formula	symmetry	system	method	result	observed
face-centered cubic Zr	-	-	r2SCAN	volumetric mass density 6.49 g/cm3; decomposition energy (negative if stable) 70 meV/atom; cohesion energy 5.61 eV/atom; N(EF) 1.43 per eV per atom	Zr (P63/mmc): density 6.44 g/cm³ (298 K); Zr (hexagonal, P63/mmc): cohesive energy 6.25 eV per atom
PtSnSe	P213	-	HSE06	n-type Fermi surface complexity factor Nv*K* from HSE06 2.5; smallest principal electron effective mass (HSE06) 1.38 m_0; HSE06 electron effective mass along the heaviest direction 1.38 m_0; smallest HSE06 direct gap between the first and second conduction bands near the band edge 0.00 eV; assured electron complexity factor (HSE06) 2.5; assured electron DOS mass mde calculated with the HSE06 hybrid functional 2.57 m_0	-
thortveitite-type Ge₂In₂O₇(132) slab	C2/m, no. 12	-	r2SCAN	surface formation energy 1.18 J m-2	-
Sr2GeS4	P21/m	-	HSE06	theoretical smallest direct band-gap energy Eg,dir 3.50 eV	-
Ba₂CrNbO₆	R3̄m, no. 166	-	r2SCAN	formation enthalpy -3.01 eV/atom	-
zincblende MgTe	-	-	evGW0 from r²SCAN	minimum direct band gap (evGW0) 4.28 eV	band gap 3.6 eV
D024 Ni₃Ti(202̄1) slab	-	non-spin-polarized	r2SCAN	surface formation energy 2.71 J m-2	-
Al₂MgN₄Sn	I4̄2m, no. 121	-	r2SCAN	lattice thermal conductivity along the most conductive direction at room temperature (BTE, r2SCAN) 78.98 W/(m·K); κL(isotopically pure)/κL(natural) − 1 (r2SCAN, 300 K) 10.4 %	-